{"formula": "rutile (titanium dioxide)", "xc": "PBEsol", "atomic volume [A^3/atom]": 10.3, "measured": "volume 10.39 Å³/atom (300 K, diffraction)"}
{"formula": "ordered In2S2.5Se0.5 (100)", "sg": "C2", "case": "19.5 Å film", "xc": "PBE", "ionisation energy [eV]": 5.96}
{"formula": "ordered Ta0.5Nb0.5As0.5P0.5 (010)", "sg": "Imm2", "case": "3.4 Å film", "xc": "PBEsol", "conduction band minimum below the vacuum level [eV]": 4.82}
{"formula": "bismuth disulfide (001)", "sg": "C2/m", "case": "4.4 Å film", "xc": "PBE", "surface energy σ [J/m^2]": 0.07}
{"formula": "ordered SrCaSn0.25Ge0.75", "sg": "Pm", "xc": "HSE06", "calculated band gap [eV]": 0.77}
{"formula": "TiZrHfN3", "sg": "P3m1", "case": "neutral Zr vacancy (VZr), 24-atom cell", "xc": "PBEsol", "mean radial shift ⟨Δr⟩ of the defect's first neighbours (negative if inward) [Å]": 0.053, "greatest distance moved by any host atom [Å]": 0.111}
{"formula": "Ge2Sb2S5", "sg": "P-3m1", "case": "sheet, 2 layers", "xc": "rev-vdW-DF2", "calculated minimum direct band gap [eV]": 0.462}
{"formula": "ZrTaNb2N4", "sg": "P3m1", "xc": "PBEsol", "C33 [GPa]": 651.6, "C44 [GPa]": 181.7}